DFT results

formula & space group & method & remark & result & expt. \\
\hline
LaRhO3 & Pnma & G0W0 with the Bethe-Salpeter equation (from r2SCAN) & - & calculated G0W0+BSE optical gap 1.48 eV; lowest zero-momentum exciton energy E_X (G0W0/BSE) 1.48 eV; calculated binding energy of the exciton associated with the optical gap 0.16 eV & band gap = 1.35 eV \\
hexagonal Ga5O6N & P63mc, no. 186 & G0W0 with the Bethe-Salpeter equation (from r2SCAN) & - & calculated G0W0+BSE optical gap 4.31 eV; lowest zero-momentum exciton energy E_X (G0W0/BSE) 4.31 eV; calculated binding energy of the exciton associated with the optical gap 0.29 eV & - \\
BPS4 & P21 & G0W0 with the Bethe-Salpeter equation (from r2SCAN) & estimated for the indirect exciton, with the direct one at 3.80 eV & calculated G0W0+BSE optical gap 3.69 eV & BPS4 (alloy, Ibam): band gap = 3.3 eV (UV-vis-NIR spectroscopy) \\
monoclinic Cd2Ca3O5 & C2/m, no. 12 & G0W0 with the Bethe-Salpeter equation (from r2SCAN) & estimated for the indirect exciton, with the direct one at 3.75 eV & calculated G0W0+BSE optical gap 3.21 eV & - \\